Experiment gives CsI (Pm-3m) a band gap of 6.2 eV. rock-salt cesium iodide was studied in HSE06, where its theoretical smallest valence-to-conduction band separation at the same k-point equals 4.89 eV.
LiAgFe₂Te₄ (Pm) was studied in HSE06, where its theoretical smallest valence-to-conduction band separation at the same k-point equals 1.28 eV.
RbFe₂Cl₂F₅ (I4/mmm) was studied in HSE06, where its theoretical smallest valence-to-conduction band separation at the same k-point equals 3.36 eV.
Within HSE06, K2CoS2 (Ibam) is found to have a theoretical smallest valence-to-conduction band separation at the same k-point of 3.70 eV.
Within HSE06, Ag2PbO2 (C2/c) is found to have a theoretical smallest valence-to-conduction band separation at the same k-point of 2.51 eV.
MnTiF₅ (C2/c) was studied in r2SCAN+U, where its theoretical smallest valence-to-conduction band separation at the same k-point equals 2.12 eV.
LiH₂(BH₄) (I4₁md) was studied in HSE06, where its theoretical smallest valence-to-conduction band separation at the same k-point equals 8.11 eV and its ρ_calc equals 0.58 g/cc.
In experiments on Bi2HgS4 (C2/m), the band gap is 1.41 eV (powder, diffuse reflectance). Within HSE06, grumiplucite (Bi2HgS4) (C2/m) is found to have a theoretical smallest valence-to-conduction band separation at the same k-point of 1.90 eV.
Within HSE06, Na₃AlP₂ (Ibam) is found to have a theoretical smallest valence-to-conduction band separation at the same k-point of 2.41 eV.
Cs₂AgGaC₆ (Amm2) was studied in r²SCAN, where its theoretical smallest valence-to-conduction band separation at the same k-point equals 3.69 eV.
Ag₃CuF₆ (I4/m) was studied in HSE06, where its theoretical smallest valence-to-conduction band separation at the same k-point equals 1.92 eV and its ρ_calc equals 5.86 g/cc.
CrNbI₆ (P3̄1m) was studied in HSE06, where its theoretical smallest valence-to-conduction band separation at the same k-point equals 0.87 eV.
BaSrCa₂Sn₂ (Pmn2₁) was studied in PBE, where its theoretical smallest valence-to-conduction band separation at the same k-point equals 0.35 eV.
When CaSO4 (Cmcm) is measured, the density is 2.96 g/cm³ (CaSO4 II (anhydrite)). Within HSE06, anhydrite (calcium sulphate) (Cmcm) is found to have a theoretical smallest valence-to-conduction band separation at the same k-point of 8.52 eV, a ρ_calc of 2.92 g/cc and an energy above the lowest-energy combination of other phases of -240 meV atom⁻¹.
Within HSE06, LiBi₃O₄I₂ (Cmcm) is found to have a theoretical smallest valence-to-conduction band separation at the same k-point of 3.23 eV.
Within r²SCAN, FeVF₆ (R3̄) is found to have a theoretical smallest valence-to-conduction band separation at the same k-point of 0.56 eV.
Cs2PbZnF6 (P-3m1) was studied in PBE0, where its theoretical smallest valence-to-conduction band separation at the same k-point equals 6.65 eV, its ρ_calc equals 4.66 g/cc and its energy above the lowest-energy combination of other phases equals 60 meV atom⁻¹.
CaMg₄CdP₄ (P3̄m1) was studied in HSE06, where its theoretical smallest valence-to-conduction band separation at the same k-point equals 2.39 eV.
Cu5Fe3S6Cl2 (P-4m2) was studied in r²SCAN, where its theoretical smallest valence-to-conduction band separation at the same k-point equals 0.52 eV.
Measurements on Li2SrSiS4 (I-42m) find a band gap of 3.94 eV (tetragonal). Within HSE06, Li2SrSiS4 (I-42m) is found to have a theoretical smallest valence-to-conduction band separation at the same k-point of 3.78 eV.
Within r2SCAN+U, BaMnO2Cl (Cmcm) is found to have a theoretical smallest valence-to-conduction band separation at the same k-point of 3.48 eV.
Within r2SCANh, Lu₂ZnHfO₆ (P2₁/c) is found to have a theoretical smallest valence-to-conduction band separation at the same k-point of 6.06 eV, a theoretical E_g^SOC of 5.64 eV, a ρ_calc of 9.60 g/cc and an energy above the lowest-energy combination of other phases of 85 meV atom⁻¹.
RbNaSi2H6 (R-3) was studied in HSE06, where its theoretical smallest valence-to-conduction band separation at the same k-point equals 3.62 eV.
SrLaAsTe (P4/mmm) was studied in PBE, where its theoretical smallest valence-to-conduction band separation at the same k-point equals 0.25 eV.